With DFT-PBEsol, we obtain for tetragonal Ca2FeSnO6 (space group P4/mmm, no. 123) (in the Sr2FeSnO6 lattice) a mean nearest-neighbor separation of 2.060 Å and a mean Ca-site bond distance (CN = 12) of 2.793 Å. Calculations on an isolated sheet of antimony trisulfide (Sb2S3) with TPSS yield an ionization potential of 5.38 eV. With DFT-PBE, we obtain for orthorhombic aluminum vanadate (AlVO4) (space group Cmmm, no. 65) a polycrystalline shear modulus in the Voigt-Reuss-Hill approximation of 114.6 GPa, a VRH Young's modulus of 289.0 GPa, a ν_H of 0.261, a longitudinal wave velocity of the polycrystalline aggregate of 9.280 km s⁻¹ and an aggregate shear-wave velocity V_S of 5.277 km s⁻¹. Calculations on tetragonal Mg5ZnSe6 (space group P4/mmm, no. 123) with DFT-PBEsol yield a B_0 of 67 GPa. With PET-OMat-S (machine-learned potential), we obtain for orthorhombic Hg2ZnSe2Te (space group Immm, no. 71) a ΔE_f of -0.10 eV/atom. Calculations on trigonal Ti2WN3 (space group P-3m1, no. 164) with WC yield a density of electronic states g(E) within roughly 0.2 eV on either side of the Fermi level of 0.468 states/eV per atom. Calculations on orthorhombic Al4P3As (space group Amm2, no. 38) with DFT-PBE yield a lattice constant a of 3.933 Å, a b-axis lattice constant of 7.865 Å, a cell length c of 11.12 Å, a mass density of 2.663 g cm⁻³ and a mean nearest-neighbor separation of 2.395 Å. With hybrid DFT (HSE06), we obtain for orthorhombic cadmium selenate (CdSeO4) (space group Cmcm, no. 63) a calculated band gap of 3.61 eV. With MACE-MPA-0 (machine-learned potential), we obtain for tetragonal Nb3Fe3Ga2C2 (space group P-4m2, no. 115) a ΔE_f of -0.14 eV/atom. With PET-OMat-S (machine-learned potential), we obtain for tetragonal nickel monoaluminide (NiAl) (space group P4/mmm, no. 123) (in the TiAl lattice) a polycrystalline shear modulus in the Voigt-Reuss-Hill approximation of 21.86 GPa, a VRH Young's modulus of 54.31 GPa, a C11 of 126.6 GPa, a C12 of 2.16 GPa, a C13 of 3.68 GPa and a C33 of 61.02 GPa. In experiments on unstrained NiAl (Pm-3m), the shear modulus is 71.5 GPa (polycrystal, 295 K). In experiments on unstrained NiAl (Pm-3m), the Young's modulus is 188 GPa. With GFN1-xTB (tight binding), we obtain for rock-salt lead telluride (at 3 GPa) an atomic volume of 29.3 Å3/atom. As measured, PbTe (Fm-3m) at ambient pressure has a volume of 33.73 Å³/atom (diffraction). With MACE-MPA-0 (machine-learned potential), we obtain for tetragonal RuFe2Pd (space group P4/mmm, no. 123) (+1.5% equibiaxial strain in (100)) (remark: not the ground state) a ΔE vs. the undeformed cell of 1.312 meV per atom and an average in-plane stress (σ_xx + σ_yy)/2 (tensile > 0) of 1.170 GPa.